PBE+U predicts that the silver titanium vanadium fluoride Ag6TiV2F18 (space group P1, #1) has a largest local spin magnetic moment μ_spin of 1.010 Bohr magnetons.
PBE+U predicts that Ba3Mn2O5F2 (space group I4/mmm, #139) has a largest local spin magnetic moment μ_spin of 3.980 Bohr magnetons.
DFT (r2SCAN) gives Mg3FeCoO6 (space group R-3c) a largest local spin magnetic moment μ_spin of 4.000 Bohr magnetons.
DFT (PBE) gives the strontium hafnium manganese oxide Sr2HfMnO6 (space group P4/mmm, #123) (at 20 GPa) (remark: not the ground state) a largest local spin magnetic moment μ_spin of 2.262 Bohr magnetons.
PBE+U gives the silver vanadium aluminum oxide Ag4VAl3O8 (space group R-3m, #166) a largest local spin magnetic moment μ_spin of 1.880 Bohr magnetons.
hybrid DFT (HSE06) gives the strontium nickel molybdenum oxide Sr2NiMoO6 (space group I4/m, #87) a largest local spin magnetic moment μ_spin of 1.727 Bohr magnetons. Experimentally, Sr2NiMoO6 (I4/m) has an ordered moment of 1.92 μB (for Ni, 2 K, neutron powder diffraction).
rev-vdW-DF2 gives Cr2OSCl2 (space group Pmm2, #25) (in the Cr2OSBr2 lattice) a largest local spin magnetic moment μ_spin of 2.978 Bohr magnetons.
vdW-DF-cx gives the zirconium vanadium oxide ZrVO4 (space group P-4m2, #115) a largest local spin magnetic moment μ_spin of 1.050 Bohr magnetons.